GGA-PBE gives NaLiNb2S6 (R32) a volume per atom of 20.5 Å³ per atom. PET-OMat-S (machine-learned potential) predicts that Mg3Mn4O7 (Immm) (-2.4% (100) biaxial strain) has a volume per atom of 10.4 Å³ per atom. Experiment gives RuAs2 (Pnnm) a volume of 16.61 Å³/atom (diffraction). MACE-MPA-0 (machine-learned potential) predicts that löllingite-type ruthenium diarsenide has a volume per atom of 17.1 Å³ per atom. PET-OMat-S (machine-learned potential) predicts that Sr2ZrTiO6 (Fm-3m) (+2% uniaxial strain along [111]) has a volume per atom of 13.5 Å³ per atom. PET-MAD-S 1.6 (machine-learned potential) predicts that Hf2Nb3N5 (R-3m) (pressure: 20 GPa) has a volume per atom of 10.4 Å³ per atom. GGA-PBEsol predicts that NbVO5 (Pmn2_1) has a volume per atom of 13.1 Å³ per atom. PET-OMat-S (machine-learned potential) predicts that Si2GeO6 (C2) (+1.6% (001) biaxial strain) has a volume per atom of 14.0 Å³ per atom. PET-OMat-S (machine-learned potential) gives ZrNiSi2 (Pmn21) (-1.5% uniaxial strain along [001]) a volume per atom of 14.4 Å³ per atom. Measurements on unstrained SiC (24-layer polytype, R3m) find a volume of 10.37 Å³/atom (diffraction). Tersoff (force field) predicts that 24R-carborundum (R3m) (ε_[1-100] = +2.4%, uniaxial) has a volume per atom of 10.5 Å³ per atom. In the lab, GeSe (Pnma) shows a volume of 22.57 Å³/atom (diffraction). rVV10 gives cubic germanium(II) selenide a volume per atom of 23.6 Å³ per atom. PET-OMat-S (machine-learned potential) predicts that SrCaHfZrO6 (F-43m) (at 3 GPa) has a volume per atom of 13.9 Å³ per atom. DFT-LDA gives PbGeC2 (P-4m2) a volume per atom of 14.7 Å³ per atom. PET-OMat-S (machine-learned potential) predicts that RuCoAl2 (Fm-3m) (ε_[111] = -2.4%, uniaxial) has a volume per atom of 12.5 Å³ per atom. Experimentally, GeO2 (P42/mnm) has a volume of 9.21 Å³/atom (diffraction). GGA-PBEsol predicts that rutile GeO2 (P42/mnm) (started as rutile) has a volume per atom of 9.4 Å³ per atom. As measured, Cd (P63/mmc) at ambient pressure has a volume of 21.59 Å³/atom (diffraction). GGA-PBEsol predicts that hcp elemental cadmium (P6_3/mmc) (pressure: 2 GPa) has a volume per atom of 20.2 Å³ per atom. SevenNet-0+D3(BJ) (machine-learned potential) predicts that TiSi3O8 (C2/m) (+1.5% (010) biaxial strain) has a volume per atom of 8.7 Å³ per atom. GGA-PBE gives InAl2Sb3 (P1) (ε_[001] = +1.5%, uniaxial) (remark: doubtful: it relaxed to a cell whose proportions differ from the given one's by over 8%) a volume per atom of 32.3 Å³ per atom. GGA-PBE predicts that TiNiCuGa (P4mm) has a volume per atom of 13.8 Å³ per atom. GGA-PBE predicts that Ga2TeS (P4/mmm) has a volume per atom of 22.5 Å³ per atom. r²SCAN gives KCuH3 (I4/mcm) (+2.4% uniaxial strain along [110]) (remark: doubtful) a volume per atom of 11.9 Å³ per atom. When TaC (Fm-3m) is measured, the volume is 11.04 Å³/atom (diffraction). GGA-PBEsol predicts that TaC (P63/mmc) has a volume per atom of 11.5 Å³ per atom. Experimentally, unstrained Pd3P2S8 (P-3m1) has a volume of 22.54 Å³/atom (diffraction). PBE+D3(BJ) predicts that palladium thiophosphate (Pd3P2S8) (P-3m1) (ε_[1-100] = -1.5%, uniaxial) has a volume per atom of 22.1 Å³ per atom. GGA-PBEsol predicts that SrCaRu2O6 (Amm2) (ε_[010] = -1%, uniaxial) has a volume per atom of 11.3 Å³ per atom. PET-OMat-S (machine-learned potential) gives strontium carbodiimide (SrCN2) (R-3m) a volume per atom of 10.5 Å³ per atom. Experimentally, unstrained CeO2 (Fm-3m) has a volume of 13.19 Å³/atom (295 K, diffraction). r²SCAN predicts that fluorite cerium(IV) oxide (ε_[111] = +1.5%, uniaxial) has a volume per atom of 13.4 Å³ per atom. Measurements on Cs2PtCl6 (Fm-3m) find a volume of 29.35 Å³/atom (diffraction). MACE-MPA-0 (machine-learned potential) predicts that vacancy-ordered double perovskite caesium hexachloroplatinate (Fm-3m) has a volume per atom of 34.0 Å³ per atom. Experimentally, CdTe (F-43m) has a volume of 34.01 Å³/atom (diffraction). rSCAN gives B1 cadmium(II) telluride a volume per atom of 28.3 Å³ per atom. SevenNet-l3i5 (machine-learned potential) predicts that Mg3Zn4S3Se4 (Imm2) (-3% (001) biaxial strain) has a volume per atom of 22.9 Å³ per atom. rev-vdW-DF2 predicts that YAlBN3 (P3m1) has a volume per atom of 10.7 Å³ per atom. SevenNet-0 (machine-learned potential) predicts that Nb3WO8 (Cmmm) (remark: doubtful: it relaxed to a cell whose proportions differ from the given one's by over 8%) has a volume per atom of 12.4 Å³ per atom. MACE-MPA-0 (machine-learned potential) gives Hf2TiNiSi4 (Pm) a volume per atom of 15.2 Å³ per atom. Stillinger-Weber (force field) predicts that Hg3SSeTe (Imm2) has a volume per atom of 28.8 Å³ per atom.